ordered InSe0.5S0.5 in Cm, nanosheet, 2-layer
functional: r²SCAN+D3(BJ)-ATM
calculated Eg^dir: 1.607 eV

TiSiO4 in Cmmm, (100) slab, 12.6 Å slab
functional: PBEsol
electron affinity χ: 6.28 eV

chalcopyrite CuGaSe2, (110) slab, 3.9 Å slab
functional: GLLB-SC
calculated energy gap: 3.38 eV
lab value: bulk CuGaSe2 (I-42d): band gap = 1.68 eV (bulk)

LaBiO2I2, nanosheet
functional: PBE
remark: doubtful
ionization potential: 6.43 eV

orthorhombic CaH2, (010) slab, 3.6 Å slab
functional: PBE
ionization potential: 5.45 eV

K4ZnP2 in R-3m
functional: PBE
formation energy per atom: -0.42 eV/atom

YTeF in P4/nmm, (100) slab, 6.1 Å slab
functional: PBE0@PBE
calculated Eg^dir: 2.882 eV

Co2NiSi6 in Immm, (100) slab, 7.5 Å slab
functional: PBEsol
average DOS within approximately ±0.2 eV of the Fermi level: 0.519 states/eV per atom

wurtzite InSb, (11-20) slab, 4.6 Å slab
functional: r2SCAN
calculated energy gap: 1.61 eV
lab value: bulk InSb (cubic, F-43m): band gap = 0.18 eV (300 K)

YSc2InN4 in C2/m, point defect V_In^×, 32-atom supercell, referenced to the pure elements
functional: PBE
energy of formation: 4.14 eV

ZrO2 in P4_2/nmc
functional: PET-OMAD-S (machine-learned potential)
average volume per atom: 11.1 Å³ per atom
lab value: volume = 11.13 Å³/atom (diffraction)

Sr5CdO6 in Pmmm
functional: PBEsol
formation energy per atom: -2.53 eV/atom